With PBE, we obtain for tetragonal Ba2TiTaO6 (No. 123) (biaxially strained by +2% in the (100) plane) a lattice constant c of 8.322 Å, a density of 7.167 g/cm³, a mean distance to the nearest neighbour of 2.187 Å, a shortest distance from Ba to its first shell of neighbours of 2.809 Å, a longest distance from Ba to its first shell of neighbours of 3.024 Å and a strain normal to the (100) plane of -1.132 %.

Calculations on monoclinic W2Mo5 (No. 12) with optB88-vdW yield a density of states within about 0.2 eV of the Fermi level of 0.579 states/eV per atom.

With PBE, we obtain for orthorhombic TaRuO4 (No. 65) a net moment of 0.2 μB/atom.

With TPSS, we obtain for orthorhombic TiIrO4 (No. 65) (+2% [001] uniaxial strain, lateral dimensions fixed) a density of states within about 0.2 eV of the Fermi level of 0.381 states/eV per atom.

Calculations on monoclinic Ir2Ni2SiGe3 (No. 6) (P = 4 GPa) with PBEsol (remark: doubtful: the k-mesh, or the interpolation on it, may be too coarse) yield a density of states within about 0.2 eV of the Fermi level of 0.323 states/eV per atom.

Calculations on monoclinic ordered AlAs0.625Sb0.375 (No. 8) with PBE yield a hole mass (harmonic mean over directions) of 0.205 m_e.

With HSE03, we obtain for monoclinic TiV3O8 (No. 12) (applied [100]–[010] shear of +2.25%) a largest spin moment on one atom of 0.824 μB.

Calculations on triclinic In2Ga2P2SbAs (No. 1) with PET-MAD-S 1.6 (machine-learned potential) yield a volume of 26 Å³/atom.

Calculations on an isolated sheet of ordered GeS0.5Se0.5 (biaxially strained in plane by -1.2%) with LDA yield a computed smallest direct gap of 1.358 eV.

With PBE, we obtain for monoclinic TaNbO5 (No. 6) a lattice constant a of 3.867 Å, a lattice constant b of 3.881 Å, a lattice constant c of 6.840 Å, a density of 5.952 g/cm³, a mean distance to the nearest neighbour of 1.934 Å and a β of the conventional cell of 105.9 °.

With PET-OMat-S (machine-learned potential), we obtain for monoclinic YGa3N4 (No. 7) a volume of 13 Å³/atom.

Calculations on purple plague (AuAl2) (at the lattice parameters of AuGa2) with SevenNet-0 (machine-learned potential) yield a shear modulus (Hill average) of 13.91 GPa, a Young's modulus (Hill average) of 39.08 GPa, an elastic constant C11 of 79.51 GPa, an elastic constant C12 of 63.37 GPa, an elastic constant C44 of 20.02 GPa and a Poisson's ratio (Hill average) of 0.405.

With PBEsol, we obtain for rhombohedral Au2O3I (No. 166) a lattice constant a of 6.719 Å, a lattice constant c of 15.60 Å, a density of 9.291 g/cm³, a mean distance to the nearest neighbour of 2.201 Å, a shortest distance from O to its first shell of neighbours of 2.029 Å and a longest distance from O to its first shell of neighbours of 2.245 Å.

Calculations on monoclinic Co3Ni3Sn4S4 (No. 8) (biaxially strained by -1.6% in the (001) plane) with PET-OMat-S (machine-learned potential) yield a volume of 16 Å³/atom.

Calculations on cubic La2CrNiO6 (No. 225) with r²SCAN yield an energy of formation of -2.8 eV/atom.

Calculations on trigonal Sr3SnI8 (No. 156) with r²SCAN yield a computed smallest direct gap of 2.414 eV.

Calculations on tetragonal W3Nb2 (No. 139) with PBE yield a density of states within about 0.2 eV of the Fermi level of 0.518 states/eV per atom.

With PBEsol, we obtain for trigonal MnHgSeTe (No. 156) (remark: not the ground state) a volume of 30 Å³/atom.

With HSE06@PBE, we obtain for trigonal ordered Na0.5Li0.5S (No. 156) (+1.5% (0001) biaxial strain, out-of-plane dimension fixed) a computed smallest direct gap of 2.335 eV.

Calculations on rhombohedral Al2NP (No. 160) (biaxially strained by +1.5% in the (0001) plane) with revPBE yield a volume of 16 Å³/atom.

With HSE06, we obtain for trigonal Cd4Pb2S3Se3 (No. 156) a computed smallest direct gap of 2.023 eV.

With SevenNet-0 (machine-learned potential), we obtain for cubic PtCoSi (No. 216) (remark: without LO-TO splitting) a top optical phonon of 361 cm-1.

With vdW-DF-C09, we obtain for Ti2Pd2GeSi (Pmn21) (remark: doubtful: the average over energy may be far from the value at the Fermi level itself, and can even change the other way) a density of states within about 0.4 eV of the Fermi level of 0.489 states/eV per atom.

Measurements on unstrained BeSe (zincblende, F-43m) find a smallest direct gap of 5.5 eV (direct gap at zone centre). With PBEsol, we obtain for zinc-blende beryllium selenide (applied [110]–[001] shear of +1.5%) a computed smallest direct gap of 4.181 eV.

With SevenNet-0 (machine-learned potential), we obtain for monoclinic TiSiC2 (No. 8) (remark: without LO-TO splitting) a top optical phonon of 769 cm-1.

Calculations on orthorhombic Ag2CdTl (No. 25) with PBE yield a density of states within about 0.2 eV of the Fermi level of 0.305 states/eV per atom and a mean Fermi velocity of 10.04 10⁵ m/s.

With WC, we obtain for monoclinic Ba2SrTi3O9 (No. 6) (biaxially strained by +2.4% in the (001) plane) (remark: doubtful) a hole mass (harmonic mean over directions) of 1.191 m_e.

When FeGe2 (I4/mcm) is measured, the ordered moment is 1.2 μB (for Fe). With PW91, we obtain for orthorhombic FeGe2 (iron digermanide) (No. 69) (remark: doubtful: the run may have ended in a false, metastable or unconverged electronic or spin state) a density of states within about 0.4 eV of the Fermi level of 0.455 states/eV per atom and a largest spin moment on one atom of 1.298 μB.

Calculations on orthorhombic HfSnS4 (No. 74) with PBE yield a lattice constant a of 7.335 Å, a lattice constant b of 7.440 Å, a lattice constant c of 10.63 Å, a density of 4.871 g/cm³, a mean distance to the nearest neighbour of 2.571 Å and a shortest distance from Sn to its first shell of neighbours of 2.587 Å.

With PET-OMAD-S (machine-learned potential), we obtain for Ag2LaPS4 (C2/m) a lowest optical phonon at the zone centre (negative if imaginary) of -257.3 cm⁻¹.

Calculations on trigonal InGaAl2S6 (No. 164) with MACE-MPA-0 (machine-learned potential) yield an energy of formation of -0.7 eV/atom.

With PET-OMat-S (machine-learned potential), we obtain for Ni4Al3In (Im-3m) an energy of formation of -0.4 eV/atom.